Calculated properties

crystal, space group, system, theory, remark, result, experiment
Ni3 Sn1, I4/mmm, ε_biax = -1% in the (110) plane, PET-MAD-S 1.6 (machine-learned potential), -, V/N 12 Å3/atom, unstrained Ni3 Sn1 (Fm-3m): volume 13.37 Å³/atom (diffraction)
Cd1 Pt1 V6, Pm-3, -, HSE06, -, density of states within about 0.2 eV of the Fermi energy 0.819 states/eV per atom, -
Ba1 O4 Sr3, Pm-3m, -, PET-MAD-S 1.6 (machine-learned potential), -, "directionally averaged lattice thermal conductivity κL at 300 K 4.093 W/mK; isotopically pure lattice thermal conductivity κ_pure at 300 K, averaged over x, y and z 4.099 W/mK", -
Co2 Fe2 Mn1 Sc1, Imm2, -, MACE-MPA-0 (machine-learned potential), -, K0 124 GPa, -
Ag1 Rh1, P-3m1, -, rSCAN, -, V/N 16 Å3/atom, -
As2 Ga2 In1 N1, Imm2, +1.12% [100]/[001] shear strain, PET-OMAD-S (machine-learned potential), without LO-TO splitting, top zone-centre optical mode 435 cm-1, -
Al1 B2 N3, I-4m2, -, PET-MAD-S 1.6 (machine-learned potential), -, "directionally averaged lattice thermal conductivity κL at 300 K 197.8 W/mK; basal-plane (⊥ c) lattice thermal conductivity at T = 300 K 229.5 W/mK; isotopically pure lattice thermal conductivity κ_pure at 300 K, averaged over x, y and z 212.4 W/mK", -
S2 Se2 Ta1 W1, P3m1, ε_biax = +1% in the (0001) plane, r2SCAN+D3(BJ), -, unit-cell edge length a 3.342 angstrom; unit-cell parameter c 12.61 angstrom; crystallographic density Dx 7.994 g/cm³; ⟨dNN⟩ 2.484 angstrom; shortest Se–neighbor distance in the first coordination shell 2.546 angstrom; distance from selenium to the furthest atom in its first coordination sphere 2.583 angstrom, -